Simulation summary

Formula; Space group; Case; Theory; Result; observed
Ge₃Si₂Sn; No. 156; -; GGA-PBEsol; "lattice constant a 4.058 Å; cell parameter along the c axis 9.947 Å; density 4.596 g cm⁻³; ⟨dNN⟩ 2.435 Å; shortest Ge–neighbor distance in the first coordination shell 2.400 Å; longest Ge bond length in the first coordination shell 2.638 Å"; -
Ca₃OSi; No. 74; -; GGA-PBE; "lattice constant a 6.674 Å; b-axis length 9.442 Å; cell parameter along the c axis 6.706 Å; density 2.583 g cm⁻³; ⟨dNN⟩ 2.513 Å; shortest Ca–neighbor distance in the first coordination shell 2.375 Å"; a = 6.668, b = 9.43, c = 6.668 Å (single crystal, 295 K, single-crystal XRD, on the paper's own axes)
ordered Mg₀.₈₇₅Zn₀.₁₂₅O; No. 10; biaxially strained by -3% in the (010) plane; GGA-PBE; "lattice constant a 5.058 Å; b-axis length 3.060 Å; cell parameter along the c axis 9.687 Å; density 4.089 g cm⁻³; ⟨dNN⟩ 2.061 Å; shortest O–neighbor distance in the first coordination shell 2.052 Å"; -
Se₈Sn₃Zr; No. 164; -; rVV10; "lattice constant a 3.901 Å; cell parameter along the c axis 24.43 Å; density 5.566 g cm⁻³; ⟨dNN⟩ 2.766 Å; shortest Se–neighbor distance in the first coordination shell 2.741 Å; longest Se bond length in the first coordination shell 2.775 Å"; -
Ta2NbSi6; C222; -; GGA-PBE; "lattice constant a 4.810 Å; b-axis length 8.335 Å; cell parameter along the c axis 6.606 Å; density 7.816 g cm⁻³; ⟨dNN⟩ 2.585 Å; shortest Nb–neighbor distance in the first coordination shell 2.615 Å"; -
CuC5N3H4S; P21; at 2 GPa; r2SCAN+D3(BJ); "lattice constant a 3.570 Å; b-axis length 10.34 Å; cell parameter along the c axis 7.948 Å; density 2.325 g cm⁻³; ⟨dNN⟩ 1.226 Å; shortest S–neighbor distance in the first coordination shell 1.630 Å"; -
O₄ScTa; No. 2; uniaxial strain ε = +1% along [100]; GGA-PBEsol; "lattice constant a 5.025 Å; b-axis length 5.096 Å; cell parameter along the c axis 5.180 Å; density 7.378 g cm⁻³; ⟨dNN⟩ 1.986 Å; shortest Sc–neighbor distance in the first coordination shell 2.068 Å"; -
Sn2GeSi; Pmm2; +1.5% biaxial strain in the (001) plane; GGA-PBEsol; "lattice constant a 4.293 Å; b-axis length 4.350 Å; cell parameter along the c axis 6.002 Å; density 5.010 g cm⁻³; ⟨dNN⟩ 2.567 Å; shortest Si–neighbor distance in the first coordination shell 2.502 Å"; -
Al₃Cu₃Ni; No. 8; uniaxial strain ε = -2.25% along [010]; GGA-PBEsol; "lattice constant a 8.738 Å; b-axis length 3.029 Å; cell parameter along the c axis 6.556 Å; density 6.331 g cm⁻³; ⟨dNN⟩ 2.478 Å; shortest Ni–neighbor distance in the first coordination shell 2.456 Å"; -
Ba2TiSnO6; Pmm2; -; GGA-PBEsol; "lattice constant a 4.054 Å; b-axis length 8.068 Å; cell parameter along the c axis 4.103 Å; density 6.648 g cm⁻³; ⟨dNN⟩ 2.134 Å; shortest Sn–neighbor distance in the first coordination shell 2.027 Å"; -
Ge₂Mn₂Se₃Te; No. 6; uniaxial strain ε = -1.6% along [100]; rev-vdW-DF2; "lattice constant a 3.924 Å; b-axis length 3.975 Å; cell parameter along the c axis 11.29 Å; density 5.844 g cm⁻³; ⟨dNN⟩ 2.681 Å; shortest Se–neighbor distance in the first coordination shell 2.629 Å"; -
HfO₃Sr; No. 62; -; GGA-PBEsol; "lattice constant a 5.766 Å; b-axis length 8.114 Å; cell parameter along the c axis 5.735 Å; density 7.775 g cm⁻³; ⟨dNN⟩ 2.159 Å"; a = 4.069 Å (perovskite, pseudocubic cell, on the paper's own axes), density 7.6 g/cm³ (orthorhombic perovskite)
AlGaO₃; No. 8; biaxially strained by -1% in the (001) plane; GGA-PBEsol; "lattice constant a 11.92 Å; b-axis length 2.954 Å; cell parameter along the c axis 5.772 Å; density 4.871 g cm⁻³; ⟨dNN⟩ 1.823 Å; shortest O–neighbor distance in the first coordination shell 1.774 Å"; -
F₆LiMnZn; No. 150; -; PBE+U; "lattice constant a 8.818 Å; cell parameter along the c axis 4.647 Å"; -
SrCo2O3; Cmmm; -; GGA-PBE; "lattice constant a 3.835 Å; b-axis length 11.40 Å; cell parameter along the c axis 3.684 Å; density 5.226 g cm⁻³; ⟨dNN⟩ 1.998 Å; shortest Co–neighbor distance in the first coordination shell 1.850 Å"; -
GeC5; P3m1; +2.4% biaxial strain in the (0001) plane; GGA-PBEsol; "lattice constant a 2.833 Å; cell parameter along the c axis 6.853 Å; density 4.625 g cm⁻³; ⟨dNN⟩ 1.599 Å; shortest C–neighbor distance in the first coordination shell 1.505 Å; longest C bond length in the first coordination shell 1.717 Å"; -